CdTe containing 10^18 P atoms/cm³, grown at 900 °C and anion richness 0.25 (0 = anion-poor, 1 = anion-rich); our DFT code (r2SCAN); log10 of the free hole concentration p in cm⁻³: 17.90; common logarithm of the compensating charge per cubic centimetre: 14.98; supersaturation (μ − μ_sat): -0.770 eV
orthorhombic Tl3SbTeSe2 (space group P212121); HSE06+D3; total magnetic moment per atom: 0.00 Bohr magnetons per atom
SrCa2Bi2 (space group P-3m1); DFT-HSE06; theoretical E_gap: 1.40 eV
orthorhombic Na2SnSe2 (space group Pnma); r2SCAN+rVV10; total magnetic moment per atom: 0.00 Bohr magnetons per atom
InAlO3 (space group R3c); DFT-r2SCAN; formation enthalpy: -2.52 eV per atom
Sn-doped Cu (dilute limit, 400 °C); VASP (PBE); binding energy of a vacancy to the solute: 0.393 eV; exchange barrier E_ex: 0.372 eV; overall activation energy for diffusion of solute atoms: 1.51 eV; solute diffusion coefficient as log₁₀ D (D in cm²/s): -13.34
MoSe2: monolayer MoSe2 with 3 O and 1 H added, and 1 Se removed, structure 40e873; our DFT code (PBEsol); energy relative to the starting structure: -4.20 eV
orthorhombic CeNiGa (space group Pnma), (101)-oriented surface; RPBE; RPBE-calculated nitrogen adsorption energy ΔE_N*: -1.37 eV
tetragonal ThNi2Sb2 (space group P4/nmm); DFT-r2SCAN; cell volume per atom: 19.8 Å³/atom
trigonal V8Pt (space group P-3m1), (0001)-oriented surface; DFT-PBE; surface energy: 2.58 J m-2
Si, doped with 10^20.7 cm⁻³ Ga, grown at 1125 °C; our DFT code (r2SCAN); log10 of the free hole concentration p in cm⁻³: 20.70; E_A − E_V: 0.0398 eV; common logarithm of the compensating charge per cubic centimetre: 15.73; supersaturation (μ − μ_sat): 0.178 eV
hexagonal close-packed Os, NM calculation; DFT-r2SCAN; cell volume per atom: 14.0 Å³/atom; vs experiment: Os (P63/mmc): volume = 13.98 Å³/atom (diffraction)
BeSO4 (space group I-4); DFT-r2SCAN; total magnetic moment per atom: 0.00 Bohr magnetons per atom
1.05 µm GeSi film with a doping density of 1 × 10^15 cm^-3; band-to-band tunnelling in the simulated diode, from HSE06-matched PBE bands (remark: an upper limit); base-10 logarithm of the tunnel current density at breakdown: -20 A/cm²
10 µm of 4H-SiC, doped to 1e16 cm⁻³; Golden-rule ionisation rates on PBE orbitals with energies corrected to HSE06; ionization threshold energy of holes: 4.32 eV
tetragonal RaAl2Ge2 (space group I4/mmm), (001)-oriented surface, terminated at a different atomic plane; DFT-r2SCAN; surface energy: 1.07 J m-2